First-principles data

## Tl2Ge2Se5 (C2/c)
r2SCAN meta-GGA results
high-frequency dielectric constant ε∞ (r2SCAN): 7.54

## MgIr2Al (Fm-3m)
r2SCAN meta-GGA results
average volume per atom: 13.9 Å³ per atom

## ZrPt5Ga (P4/mmm)
r2SCAN meta-GGA results
modulus of elasticity in shear: 89 GPa
elastic modulus (E): 235 GPa

## yttrium nitride (Y4N3) (R-3m)
GGA-PBEsol results
formation energy from the elements: -1.60 eV/atom

## MgZrBi intermetallic (P4/nmm)
r2SCAN meta-GGA results
formation energy from the elements: -0.21 eV/atom

## 6H-perovskite Ba3MgRu2O9, (10-12) surface
r2SCAN meta-GGA results
surface energy per unit area: 1.14 J m⁻²

## LiMg6ScO8 (Fm-3m), (311) surface
r2SCAN meta-GGA results
remark: may be polar
surface energy per unit area: 2.09 J m⁻²

## beta-PbO (Pbcm), Au incorporated on the Pb sublattice
the study of a defect (r²SCAN+rVV10, against HSE06's band edges) results
E_form (mid-gap Fermi level, growth conditions favoring the defect): 1.95 eV

## RuSi15B8P8 (C2)
r2SCAN meta-GGA results
magnetic moment per atom: 0.00 μB per atom

## calcium bismuth selenide (CaBi2Se4) (R-3m)
r²SCAN+rVV10 results
average volume per atom: 28.3 Å³ per atom

## SrCaBe4N4 (P-3m1)
r2SCAN meta-GGA results
modulus of elasticity in shear: 130 GPa
elastic modulus (E): 304 GPa

## ordered CdSnSb0.5As1.5 (C2)
derived from HSE06, and from the study of doping limits (r²SCAN+rVV10, against HSE06's band edges) results
energy difference between the n-type and p-type doping limits: 0.92 eV

## η-AuSn4 (Ccce), (010) surface
RPBE results
adsorption energy of atomic hydrogen at the GGA-RPBE level: 0.57 eV

## Co2GaSn (Fm-3m), (110) surface
the study of adsorption in BEEF-vdW (on RPBE's structures) results
σ_BEEF-vdW(ΔE_ads(O)): 0.30 eV

## ordered Hg0.25Zn0.75S (Pmn21), Ag incorporated on the Zn sublattice
r²SCAN, against HSE06's band edges results
acceptor charge transition level referenced to the VBM: 0.71 eV
ionization energy of the deepest defect level, measured from the nearer band edge: 0.71 eV

## HfVIr intermetallic (Imma), (121) surface
r2SCAN meta-GGA results
WF: 4.06 eV

## SrB4O7 (Pmn21)
HSE06 hybrid DFT results
theoretical energy band gap: 9.22 eV
observed: optical gap = 10.33 eV (orthorhombic Pmn21, optical absorption edge)

## TiWO4 (P2/m)
r²SCAN+U results
modulus of elasticity in shear: 100 GPa
elastic modulus (E): 264 GPa

## LuAsO4 (I41/amd)
HSE06 hybrid DFT results
theoretical energy band gap: 6.03 eV

## Ta2FeAl3 (P63/mmc)
r2SCAN meta-GGA results
magnetic moment per atom: 0.00 μB per atom

## K2AuBi intermetallic (Cmcm)
r2SCAN meta-GGA results
theoretical density: 5.66 g/cc
formation energy ΔEcp relative to the most competing phases: -29 meV/atom
energy of cohesion: 2.38 eV/atom

## Ce2Ta3O8Se2 (Pnnm)
r2SCAN meta-GGA results
theoretical density: 8.14 g/cc
formation energy ΔEcp relative to the most competing phases: -24 meV/atom
energy of cohesion: 6.98 eV/atom

## Hg3Tl (Pm-3m), (111) surface
r2SCAN meta-GGA results
Ead (intact H2O, r2SCAN): -0.20 eV

## BaTiTeO6 (P312)
r2SCAN meta-GGA results
crystal elongation from the Wulff construction: 1
flatness of the Wulff construction: 1.173
area fraction of the dominant facet family in the Wulff shape: 36 %
Wulff-averaged surface energy: 0.81 J m⁻²
formation energy E_f of 5 nm NPs: -2.354 eV/atom
sphericity of the equilibrium crystal shape: 0.93

## Tb6CoBi2 intermetallic (P-62m)
r2SCAN meta-GGA results
average volume per atom: 28.0 Å³ per atom

## Sr16Al24O48TeSe3 (F-43m)
r2SCAN meta-GGA results
magnetic moment per atom: 0.00 μB per atom

## lead bismuth selenide (Pb5Bi2Se8) (P-3m1)
r²SCAN+rVV10 results
formation energy from the elements: -0.59 eV/atom

## strontium calcium germanide (SrCaGe) (Pnma)
the study of doping limits (r²SCAN, against HSE06's band edges) results
CBM energy minus n-type Fermi-level pinning energy: -0.626 eV
p-type pinning energy relative to the VBM: -0.44 eV

## full-Heusler Ni2TiIn
GGA-PBEsol results
average formation energy E_f for a vacancy set: 0.89 eV

## neodymium vanadium oxide (NdVO4) (I41/amd)
r²SCAN+rVV10 results
formation energy from the elements: -3.29 eV/atom

## manganese iron boride (Mn2Fe21B6) (Fm-3m)
r2SCAN meta-GGA results
formation energy from the elements: -0.11 eV/atom

## SmMoO4Cl (C2/m)
HSE06 hybrid DFT results
theoretical density: 4.52 g/cc